DFT results

| formula | symmetry | system | functional | result | experiment |
|---|---|---|---|---|---|
| C15 CaPt2 | Fd-3m | - | PBEsol | density of states within about 0.2 eV of the Fermi level 0.707 states/eV per atom; Drude plasma energy (mean over directions) 4.834 eV; resistivity times mean free path, ρλ (mean over directions) 10.79 10⁻¹⁶ Ω m² | - |
| MoCoRhCu | I-4m2 | - | PBEsol | density of states within about 0.2 eV of the Fermi level 0.832 states/eV per atom; mean Fermi velocity 3.025 10⁵ m/s; shear modulus (Hill average) 93.24 GPa; Young's modulus (Hill average) 249.8 GPa; elastic constant C11 347.0 GPa; elastic constant C12 249.3 GPa | - |
| AuCu3-type LaBi3 | - | - | LDA | density of states within about 0.2 eV of the Fermi level 0.556 states/eV per atom | - |
| α-Sn | Fd-3m | +1.6% biaxial strain in the (110) plane, other dimensions held | r2SCAN | density of states within about 0.2 eV of the Fermi level 0.043 states/eV per atom; energy relative to the unstrained cell 5.645 meV/atom; mean in-plane stress, positive in tension 1.531 GPa | - |
| TaTiNbN3 | I4mm | on the lattice of HfTiNbN3 | PW91 | density of states within about 0.2 eV of the Fermi level 0.467 states/eV per atom | - |
| Al | - | - | PBE+D4 | density of states within about 0.2 eV of the Fermi level 0.377 states/eV per atom; mean Fermi velocity 14.84 10⁵ m/s; Drude plasma energy (mean over directions) 12.40 eV; resistivity times mean free path, ρλ (mean over directions) 5.063 10⁻¹⁶ Ω m² | plasma energy 14.75 eV (fcc, optical), product of resistivity and mean free path 7.6 10⁻¹⁶ Ω m² (single crystal, by Fuchs' model, residual resistivity against thickness) |
| TaWVRu | F-43m | - | r2SCAN | density of states within about 0.2 eV of the Fermi level 0.491 states/eV per atom; mean Fermi velocity 3.202 10⁵ m/s; shear modulus (Hill average) 109.9 GPa; Young's modulus (Hill average) 290.2 GPa; elastic constant C11 481.4 GPa; elastic constant C12 163.1 GPa | - |
| NaCl-type InTe | - | (111) plane strained biaxially by -2% | r2SCAN | density of states within about 0.2 eV of the Fermi level 0.454 states/eV per atom; mean Fermi velocity 9.868 10⁵ m/s; mean in-plane stress, positive in tension -1.399 GPa | - |
| CaCuO2 | P4/mmm | at 20 GPa | r2SCAN | density of states within about 0.2 eV of the Fermi level 0.164 states/eV per atom; mean Fermi velocity 6.959 10⁵ m/s; Drude plasma energy (mean over directions) 4.656 eV; Drude plasma energy (in the basal plane) 5.675 eV; Drude plasma energy (along c) 0.786 eV; resistivity times mean free path, ρλ (mean over directions) 16.74 10⁻¹⁶ Ω m² | - |
| gamma-MoC | P-6m2 | +1.5% [11-20] uniaxial strain | PBEsol | density of states within about 0.2 eV of the Fermi level 0.212 states/eV per atom; mean Fermi velocity 5.702 10⁵ m/s; Drude plasma energy (mean over directions) 4.277 eV; resistivity times mean free path, ρλ (mean over directions) 16.15 10⁻¹⁶ Ω m²; energy relative to the unstrained cell 3.917 meV/atom; uniaxial stress, positive in tension 7.982 GPa | - |
| rock-salt ZrC | - | pressure: 8 GPa | PBE | density of states within about 0.2 eV of the Fermi level 0.151 states/eV per atom; mean Fermi velocity 5.625 10⁵ m/s | - |
| HfTa2CN2 | P3m1 | - | PBE | density of states within about 0.2 eV of the Fermi level 0.380 states/eV per atom | - |